Calculated properties

Within DFT-r2SCAN, INaO3 (space group R3m) is found to have a volume per atom of 17.8 Å³ per atom. In the lab, INaO3 (Pna21) shows a volume of 14.94 Å³/atom (diffraction).

Within DFT-HSE06, Cs2MnO8Sn3 (space group R3m) is found to have a volume per atom of 18.2 Å³ per atom.

Li2SiTe4Zn (space group I-42m) was studied in r2SCAN+rVV10, where its volume per atom equals 28.4 Å³ per atom.

Within DFT-r2SCAN, Ag2Mo3Te3O16 (space group C2) is found to have a volume per atom of 14.3 Å³ per atom. As measured, it has a volume of 14.22 Å³/atom (293 K, diffraction).

Within r2SCAN+rVV10, ikunolite (Bi4S3) is found to have a volume per atom of 28.5 Å³ per atom. Experimentally, Bi4S3 (R-3m) has a volume of 27.83 Å³/atom (diffraction).

Within DFT-r2SCAN, β-Ag2Te (space group P21/c) is found to have a volume per atom of 23.1 Å³ per atom. As measured, it has a volume of 22.58 Å³/atom (295 K, diffraction).

MnOs3 (space group P6_3/mmc) was studied in DFT-r2SCAN, where its volume per atom equals 13.6 Å³ per atom.

Within r2SCAN+rVV10, Na6OTe2 (space group Fm-3m) is found to have a volume per atom of 24.3 Å³ per atom.

Within DFT-r2SCAN, ilmenite MgO3Ti is found to have a volume per atom of 10.2 Å³ per atom. In the lab, MgO3Ti (R-3) shows a volume of 10.25 Å³/atom (diffraction).

Within r2SCAN+rVV10, Se4Sn3 (space group Pbam) is found to have a volume per atom of 28.6 Å³ per atom.

Within DFT-r2SCAN, Ba3La4O9 (space group R3) is found to have a volume per atom of 19.8 Å³ per atom.

Within DFT-HSE06, CdGeP2 chalcopyrite is found to have a volume per atom of 22.5 Å³ per atom. In the lab, it shows a volume of 22.15 Å³/atom (diffraction).

defect chalcopyrite Ga2MnSe4 was studied in r2SCAN+rVV10, where its volume per atom equals 24.6 Å³ per atom. Experimentally, Ga2MnSe4 (I-4) has a volume of 24.76 Å³/atom (diffraction).

Hf2Ni3Si (space group P6_3/mmc) was studied in DFT-r2SCAN, where its volume per atom equals 13.7 Å³ per atom.

Within r2SCAN+rVV10, CuP2S6V (space group P1) is found to have a volume per atom of 19.3 Å³ per atom.

Within r2SCAN+U+rVV10, NiO3Se (space group Pnma) is found to have a volume per atom of 10.9 Å³ per atom.